At the PBE+D3(BJ) level, WMoO$_{4}$ (space group P$\bar{6}$m2) (uniaxial [1$\bar{1}$00] strain of +0.5%) shows a calculated band gap of 0.4 eV. At the r2SCAN meta-GGA level, BaSrSn$_{2}$S$_{6}$ (space group Imm2) shows a mean atomic volume of 25 Å³ per atom. According to DFT-LDA, rock-salt titanium(III) nitride (space group Fm$\bar{3}$m) (uniaxial [111] strain of +1.5%) has a mean atomic volume of 9 Å³ per atom. In experiments on unstrained TiN (Fm-3m), the volume is 9.49 Å³/atom (diffraction). At the PBE+D3(BJ) level, VSSe (space group P$\bar{6}$m2) (ε$_{biax}$ = +2% in the (0001) plane) shows a total magnetic moment per atom of 0.3 Bohr magnetons per atom. According to rVV10, a sheet of SnSc2Se2Te2 (remark: doubtful) has a valence band maximum below the vacuum level of 5.2 eV. At the MACE-MPA-0 (machine-learned potential) level, molybdenum mononitride (space group P6$_{3}$/mmc) (ε$_{biax}$ = +2% in the (0001) plane) (remark: without LO-TO splitting) shows a highest Γ-point phonon frequency of 603 1/cm. According to DFT (PBEsol), fluorite-type platinum dialuminide (space group Fm$\bar{3}$m) (remark: without LO-TO splitting) has a highest Γ-point phonon frequency of 305 1/cm. At the HSE06@PBE level, 2H-carborundum (input structure: wurtzite (B4)) shows a calculated band gap of 3.2 eV. In the lab, SiC (P63mc) shows a band gap of 3.3 eV (2H). According to r2SCAN meta-GGA, α-quartz germanium(IV) oxide has a Hill-averaged shear modulus G$_{H}$ of 27.23 GPa, a VRH Young's modulus of 67.01 GPa, an elastic stiffness constant C$_{11}$ of 62.36 GPa, an elastic stiffness constant C$_{12}$ of 23.83 GPa and an elastic stiffness constant C$_{13}$ of 25.27 GPa. Measurements on it find a C11 of 68.1 GPa (single crystal, Brillouin scattering), a C12 of 22 GPa (single crystal, Brillouin scattering) and a C13 of 32 GPa (single crystal, Brillouin scattering). Measurements on GeO2 (amorphous) find a Young's modulus of 43.1 GPa. Measurements on GeO2 (amorphous, vitreous) find a shear modulus of 18.9 GPa (77 K). At the r2SCAN meta-GGA level, Sc3YAl2N6 (space group Pmm2) shows a reciprocal of the direction-averaged inverse hole effective mass of 0.396 m0. According to r2SCAN meta-GGA, iodic anhydride (space group P2$_{1}$/c) (remark: doubtful) has a reciprocal of the direction-averaged inverse hole effective mass of 2.307 m0. According to DFT (PBEsol), Ga$_{2}$PAs (space group P$\bar{4}$m2) has a mean atomic volume of 21 Å³ per atom. At the r2SCAN meta-GGA level, ZnV2O6 (space group C2) (+2.25% biaxial strain in the (001) plane, other dimensions held) shows a reciprocal of the direction-averaged inverse hole effective mass of 2.369 m0. At the DFT-LDA level, GST-124 (space group R3m) shows a mean atomic volume of 30 Å³ per atom. According to r2SCAN0, Sc$_{2}$AlN$_{3}$ (space group C2/m) has a calculated lowest direct bandgap of 2.540 eV. According to DFT (PBEsol), Ca$_{3}$MnO$_{4}$ (space group C2/m) (+1% biaxial strain in (010), no Poisson relaxation) has a mean nearest-neighbour (NN) spacing of 2.322 Å, a min. O–1NN distance of 2.291 Å and a d$_{max}$ from O to its first coordination shell of 2.420 Å.